Simulation summary

We ran r2SCAN+U on TaVO4 in P2/c and found that its largest sphere-integrated spin magnetic moment is 1.53 μ_B.
When Y2Pd4Ga3Sn in P-4m2 is calculated with r²SCAN, the 450 nm reflectance is 44 %, the 550 nm reflectance is 55 %, the 633 nm reflectance is 62 % and the 650 nm reflectance is 62 %.
When CuCr5S8 in F-43m, cubic is calculated with r²SCAN, the total magnetic moment per atom is 1.1 μB per atom.
When RhGa2Al6 in P-62m, hexagonal is calculated with r²SCAN, the 450 nm reflectance is 68 %, the 550 nm reflectance is 71 %, the 633 nm reflectance is 70 % and the 650 nm reflectance is 70 %.
When Mg2PdGa8 in P4/mmm, tetragonal is calculated with r²SCAN, the DOS at the Fermi level is 0.33 per eV per atom.
We ran r2SCAN+rVV10 on CaLaRh in R-3m, rhombohedral and found that its imaginary dielectric function ε2 (interband only) at 0.5 eV is 60, its imaginary dielectric function ε2 (interband only) at 0.75 eV is 37, its imaginary dielectric function ε2 (interband only) at 1 eV is 28, its imaginary dielectric function ε2 (interband only) at 1.25 eV is 22, its imaginary dielectric function ε2 (interband only) at 1.5 eV is 17 and its imaginary dielectric function ε2 (interband only) at 2 eV is 13.
We ran r2SCAN+rVV10 on 1T-CrTe2 in P-3m1 and found that its 450 nm reflectance is 42 %, its 550 nm reflectance is 38 %, its 633 nm reflectance is 31 % and its 650 nm reflectance is 31 %.
Measurements on BaPbO3 (perovskite type) find a density of 8.352 g/cm³ (X-ray cell volume). When orthorhombic BaPbO3 is calculated with r²SCAN, the shear modulus μ is 40.4 GPa, the Young's modulus E is 109 GPa, the ν is 0.35, the theoretical density is 8.26 g/cm^3, the bulk modulus of elasticity is 117 GPa and the universal anisotropy index A^U is 1.3.
When Tl4TeSe2 in Cmcm, orthorhombic is calculated with r2SCAN+rVV10, the calculated fundamental gap including spin–orbit effects is 0.00 eV.
We ran r²SCAN on Zr3NiIrPdAl3 in P-6 and found that its 450 nm reflectance is 50 %, its 550 nm reflectance is 59 %, its 633 nm reflectance is 55 % and its 650 nm reflectance is 55 %.
In experiments on AsI3 (R-3), the band gap is 2.54 eV (single crystal, linear extrapolation to 0 K). We ran r²SCAN on AsI3 in R-3, rhombohedral and found that its band gap Eg neglecting spin-orbit coupling (r2SCAN) is 2.35 eV.
We ran r2SCAN+rVV10 on C15H10Cl2O in P-1, triclinic and found that its minimum C–H interatomic distance is 1.08 Å, its minimum C–O interatomic distance is 1.23 Å, its NN C–C separation is 1.35 Å and its minimum C–Cl interatomic distance is 1.73 Å.
When Ti2PdC in Cmcm, orthorhombic is calculated with r²SCAN, the plasma frequency ωp is 2.90 eV, the root-mean-square Fermi velocity is 2.48 ×10⁵ m/s, the electrical resistivity times electron MFP is 16.3 ×10⁻¹⁶ Ω m², the minimum plasma frequency is 2.33 eV, the max. plasma freq. is 3.71 eV and the product of resistivity and electron mean free path along the most favourable axis is 10.7 ×10⁻¹⁶ Ω m².
When RbNaAs2O6 in C2/c, monoclinic is calculated with r²SCAN, the principal EFG component Vzz at the Rb site is 0.20 ×10²¹ V/m², the quadrupole asymmetry parameter for rubidium is 0.52, the magnitude of the Rb quadrupole coupling constant is 0.655 MHz, the highest NQR transition frequency for Rb is 0.342 MHz, the principal EFG component Vzz at the Na site is -2.47 ×10²¹ V/m² and the quadrupole asymmetry parameter for sodium is 0.22.
When Zr4NiN2 in Cmcm is calculated with r²SCAN, the avg. Bader vol. (Zr) is 14.4 Å³, the avg. Bader vol. (Ni) is 22.0 Å³ and the avg. Bader vol. (N) is 12.8 Å³.
In the lab, Pt5Al3 (Pbam) shows a formation enthalpy of -704 kJ/mol (quoted from the de Boer and Pretorius compilations). We ran r²SCAN on Pt5Al3 in Pbam, orthorhombic and found that its heat of formation is -1.0 eV per atom.
When K2LiInMo3O12 in P2_1, monoclinic is calculated with r²SCAN, the bulk modulus is 39 GPa.
We ran r²SCAN on LaPd4Zn8 in I4/mmm and found that its real part of the dielectric constant at a wavelength of 633 nm is -10 and its imaginary dielectric function ε2(633 nm) is 12.
We ran r2SCAN+rVV10 on Tl3Bi3ZrTe8 in R-3m and found that its principal EFG component Vzz at the Tl site is -5.49 ×10²¹ V/m², its quadrupole asymmetry parameter for thallium is 0.52, its principal EFG component Vzz at the Bi site is 7.79 ×10²¹ V/m², its quadrupole asymmetry parameter for bismuth is 0.77, its magnitude of the Bi quadrupole coupling constant is 79.5 MHz and its highest NQR transition frequency for Bi is 12.6 MHz.
When NaSrCeBr6 in P-31c, trigonal is calculated with r2SCAN+U, the volume per atom is 36 Å³/atom.
When Nb3Fe5Co3Al in P3m1, trigonal is calculated with r²SCAN, the saturation magnetic polarisation Js is 1.03 T and the DOS spin polarization at EF is 9 %.
We ran r²SCAN on AgHfO(PO4) in C2/c, monoclinic and found that its principal EFG component Vzz at the Ag site is -12.4 ×10²¹ V/m², its quadrupole asymmetry parameter for silver is 0.51, its principal EFG component Vzz at the Hf site is -42.8 ×10²¹ V/m², its quadrupole asymmetry parameter for hafnium is 0.52, its magnitude of the Hf quadrupole coupling constant is 3487 MHz and its highest NQR transition frequency for Hf is 726 MHz.
We ran r²SCAN on ZrRhIrZn in F-43m, cubic and found that its 450 nm reflectance is 38 %, its 550 nm reflectance is 50 %, its 633 nm reflectance is 52 % and its 650 nm reflectance is 56 %.
We ran r²SCAN on Nb6FeAl2 in P-62m, hexagonal and found that its volume per atom is 17 Å³/atom.